Simulation summary

BaCaAl7Ga [P2] by LDA => computed bandgap 0.00 eV
VMoS₂Se₂ [#187], neutral Mo_V center, simulation box of 24 atoms by MS2 => near-Fermi-level density of states (DOS, window half-width ≈ 0.4 eV) 0.220 states/eV per atom, DOS spin polarization near EF -27.92 %, total spin magnetic moment of the cell 2.72 Bohr magnetons, highest spin moment of any atom 0.805 Bohr magnetons
SnSi₄Ge₅ [#160], neutral Va_Ge center (site 4 of 5), simulation box of 30 atoms by PBEsol => near-Fermi-level density of states (DOS, window half-width ≈ 0.4 eV) 0.203 states/eV per atom
CuScW₂O₈ (copper scandium tungsten oxide) [#15] by PBE => atomic volume 11.7 Å³/atom
In₂Te₃ (indium telluride) [#166], two-dimensional crystal, 1 monolayer by PBE+D4 => cleavage energy Ecl 0.53 J/m²
Fe-Pt-Ni compound FePtNi [#156], (112̄0) face, 5.3 Å thick film by r2SCAN => net magnetic moment μ 1.39 Bohr magnetons per atom
Hf₃ZrN₄ (hafnium zirconium nitride) [#44], (100) face, 4.7 Å thick film by r2SCAN => near-Fermi-level density of states (DOS, window half-width ≈ 0.2 eV) 0.606 states/eV per atom
Zn₂STe(112̄0) surface [#156], 6.1 Å thick film by PBEsol+D3(BJ) => electron affinity (EA) 3.53 eV
W₃MoS₈ (tungsten molybdenum sulfide) [#44], Sb_Mo center, substitution level 1/4 by LDA => computed widest DOS gap near the Fermi level EF 0.502 eV, computed ε(lowest unoccupied) − ε(highest occupied) 0.000 eV [experimental value: Mo0.25W0.75S2 (alloy, P63/mmc): optical gap = 1.9 eV (1 layer, reflectance contrast at room temperature)]
HfTi₅N₆ (hafnium titanium nitride) [#10] by PBEsol => near-Fermi-level density of states (DOS, window half-width ≈ 0.4 eV) 0.395 states/eV per atom
Cd₂MgZnSn₄O₁₂ [#146] by PBE+D3(BJ) (remark: doubtful: the cell and its end members may not have kept one structure) => formation energy referenced to the R3 phases of CdZnSn₂O₆ and CdMgSn₂O₆ 0.357 meV atom⁻¹
Cu-Al compound Cu₂Al₅ [#2], (010) face, 17.0 Å thick film by LDA => near-Fermi-level density of states (DOS, window half-width ≈ 0.2 eV) 0.411 states/eV per atom
WMoTe4 [P-6m2] by rev-vdW-DF2 => cell length a 3.534 Å, c-axis length 14.09 Å
HgZnTe₂ (mercury zinc telluride) [#156], (112̄0) face, 4.4 Å thick film by PBEsol => electron affinity (EA) 3.37 eV
TiSiO4 [Cmmm] by MACE-MPA-0 (machine-learned potential) => G_Hill 153.7 GPa, VRH Young's modulus 382.3 GPa, ν_VRH 0.244, polycrystalline longitudinal sound velocity 10.41 km/s, transverse elastic wave velocity in the polycrystal 6.061 km/s, Debye temperature from elastic constants 953.4 K
In₃Ga₃Se₄Te₂ [#8], two-dimensional crystal, 1 monolayer by revPBE+D3(BJ) (remark: doubtful: it includes the strain energy of another functional's geometry) => enthalpy of formation -0.32 eV atom⁻¹
CsKSe₃ (cesium potassium selenide) [#36] by r2SCAN (remark: doubtful: it includes the strain energy of another functional's geometry) => enthalpy of formation -0.97 eV atom⁻¹
GeBi2Se4 [R3m], sheet, 2 layers by rev-vdW-DF2 (remark: doubtful: the k-mesh, or the interpolation on it, may be too coarse) => electron work function 4.66 eV
InSc2GaAl2N6 [Cm] by HSEsol => computed bandgap 3.36 eV
Al₄Sb₂AsP [#111] by HSE06@PBE => computed bandgap 1.26 eV
HgGeSb₂(112̄0) surface [#160], 6.7 Å thick film by PBEsol => average distance from each atom to its closest neighbor 2.650 Å, film thickness measured between the outermost atomic centers 5.301 Å, shortest nearest-neighbor distance 2.538 Å
Ni₂GeSi(001) surface [#11], 11.5 Å thick film by LDA (remark: doubtful: it includes the strain energy of another functional's geometry) => surface energy γ 1.88 J/m²
AgCuIn2S4 [I-4], (100) surface, 8.4 Å film by MACE-MPA-0 (machine-learned potential) => surface energy γ 0.74 J/m²
CaMgRb₂F₆ (calcium magnesium rubidium fluoride) [#225] by PBE+D3 => Debye temperature from elastic constants 404.3 K